Computed values

Compound, Space group, Case, Method, Remark, Result, experiment
LaYO3, P-3m1, +2.4% (0001) biaxial strain, HSE06@PBE, -, theoretical VBM–CBM gap 5.48 eV, -
WS2, P6_3/mmc, +2.4% [11-20] uniaxial strain, GFN1-xTB (tight binding), -, V/N 17.3 A^3/atom, unstrained WS2 (P63/mmc): volume = 17.68 Å³/atom (diffraction)
Cs2BaZrS4, P-3m1, -, PET-OMat-S (machine-learned potential), -, formation energy from the elements -1.31 eV atom⁻¹, -
In3PAs2, Imm2, -, GFN1-xTB (tight binding), -, V/N 27.5 A^3/atom, -
NbCrAlC, P63mc, -, MACE-MPA-0 (machine-learned potential), -, formation energy from the elements -0.34 eV atom⁻¹, -
Sn5O6, P2_1/c, "uniaxial strain ∥ [001]: +2%, transverse dimensions constant", PBE+D3(BJ), -, mean nearest-neighbour (NN) spacing 2.099 Å; shortest Sn nearest-neighbour distance 2.096 Å; distance from tin to the furthest atom in its first coordination sphere 2.156 Å, -
W2V2Se3Te5, P3m1, NM calculation, rev-vdW-DF2, doubtful, density of states N(E) averaged over approximately EF ± 0.4 eV 0.505 states/eV per atom, -
ordered W0.5Mo0.5Si2, P2, +1.5% (001) biaxial strain, DFT-PBEsol, -, distance from silicon to the furthest atom in its first coordination sphere 2.727 Å; out-of-plane strain ε⊥ for the (001) orientation -0.910 %, -